First-principles data

formula	space group	method	cell volume per atom [Å^3/atom]	expt.
La2AuS4	P21/c	r2SCAN meta-GGA	23	-
Mg₃NpO₆	R3̄, #148	r2SCAN meta-GGA	12	-
RbAg(HF₂)₂	I222, #23	r2SCAN meta-GGA	14	-
Na2SrMg(PO4)2	P21/c	r2SCAN meta-GGA	12	volume 11.61 Å³/atom (diffraction)
PbGe₂Br₆	C2/m, #12	r2SCAN+rVV10	31	-
Ba2MnGaS5	Cmc21	r2SCAN+rVV10	24	-
Mg₂MnCo₅B₂	Pbam, #55	r2SCAN meta-GGA	11	-
ScMgBi2	R3m	r2SCAN+rVV10	28	-
Ag3Zn3Ga	P-1	r2SCAN meta-GGA	16	-
Rh8InSb2	Immm	r2SCAN meta-GGA	16	-
Y₁₀In₃Bi₃	P6̄2m, #189	r2SCAN meta-GGA	29	-
CaMgCuGe₂	I4̄m2, #119	r2SCAN meta-GGA	19	-
Tb₂Rh₃Ge₅	Ibam, #72	r2SCAN meta-GGA	18	-
HfTiCSb	P6̄m2, #187	r2SCAN meta-GGA	16	-
C₁₈H₁₇NO₄	P1̄, #2	r2SCAN+rVV10	9	-
Ce₆CoBr₁₀	P1̄, #2	r2SCAN+rVV10	33	-